DFT (PBE) predicts that tetragonal Sr2HfRuO6 (P4/mcc) (under biaxial strain of -1.2% in the (001) plane) has a lattice parameter a of 5.615 Å, a c lattice constant of 8.219 Å, a calculated density of 7.059 g cm⁻³, a ⟨d_NN⟩ of 2.133 Å, a shortest bond length from Ru to its first coordination sphere of 1.988 Å and a maximum first-shell Ru–neighbour separation r_max of 2.055 Å.

SCAN predicts that Sn3SiO8 (R-3) has a calculated lowest direct bandgap of 2.197 eV.

rev-vdW-DF2 gives trigonal MoReS4 (P-3m1) an enthalpy of formation of -0.7 eV atom⁻¹.

DFT (LDA) predicts that orthorhombic ZrWC (Ima2) has a DOS near E_F (about ±0.4 eV) of 0.480 states/eV per atom.

Measurements on unstrained Sc2O3 (Ia-3) find a volume of 11.96 Å³/atom (diffraction). rigid-ion Morse (force field) gives B-type Sc2O3 (uniaxial [001] strain of +4.5%) (remark: doubtful: it relaxed to a cell whose proportions differ from the given one's by over 8%) a volume per atom of 12 Å3/atom.

MACE-MPA-0 (machine-learned potential) gives orthorhombic MoAg (Cmmm) (under biaxial strain of -0.8% in the (001) plane) a strain energy of 2.528 meV atom⁻¹ and an average in-plane stress (σ_xx + σ_yy)/2 (tensile > 0) of -3.104 GPa.

PBE+D3(BJ) predicts that monoclinic CuAsBr4 (C2/m) has an enthalpy of formation of -0.5 eV atom⁻¹.

DFT (PBEsol) predicts that monoclinic CdMnSe2 (Pm) ((100) biaxial strain, ε_∥ = +3%, ε_⊥ = 0) has a maximum atom-resolved spin moment of 4.106 μ_B, a strain energy of 16.15 meV atom⁻¹ and an average in-plane stress (σ_xx + σ_yy)/2 (tensile > 0) of 3.275 GPa.

LDA (VWN) predicts that trigonal PdTeSe (P3m1) has a DOS near E_F (about ±0.2 eV) of 0.482 states/eV per atom.

PBE+D3(BJ) gives rhombohedral ordered Ga1.5Al0.5O3 (R3) a m_h* (harmonic average over directions) of 1.535 m0.

DFT (PBE) predicts that trigonal Ga2AlSb3 (P3m1) ((0001) biaxial strain, ε_∥ = +1.6%, ε_⊥ = 0) has a calculated energy gap of 0.0 eV.

DFT (PBE) predicts that a nanosheet of ordered W0.5Mo0.5S2 has a calculated lowest direct bandgap of 1.715 eV.

DFT (PBEsol) predicts that Ga3AlN4 (Cm) has a shortest bond length from N to its first coordination sphere of 1.898 Å and a maximum first-shell N–neighbour separation r_max of 1.960 Å.

As measured, unstrained SrCoO3 (cubic perovskite, Pm-3m) has an ordered moment of 2.1 μB (polycrystal, for Co, electrochemical synthesis). RPBE predicts that cubic perovskite SrCoO3 (Pm-3m) (under biaxial strain of +1% in the (001) plane) has a DOS near E_F (about ±0.2 eV) of 0.701 states/eV per atom, a spin polarisation of the electronic states near the Fermi level of -75.53 % and a maximum atom-resolved spin moment of 1.765 μ_B.

DFT (r2SCAN) gives monoclinic RuO4 (C2/c) (under biaxial strain of +1.5% in the (100) plane) a CBM effective mass of 2.44 m0.

PBE+D3(BJ) predicts that trigonal In3GaTeSe3 (P3m1) (uniaxial [11-20] strain of -1%) has a lattice parameter a of 4.044 Å, a c lattice constant of 16.59 Å, a calculated density of 5.540 g cm⁻³, a ⟨d_NN⟩ of 2.649 Å, a shortest bond length from In to its first coordination sphere of 2.617 Å and a maximum first-shell In–neighbour separation r_max of 2.790 Å.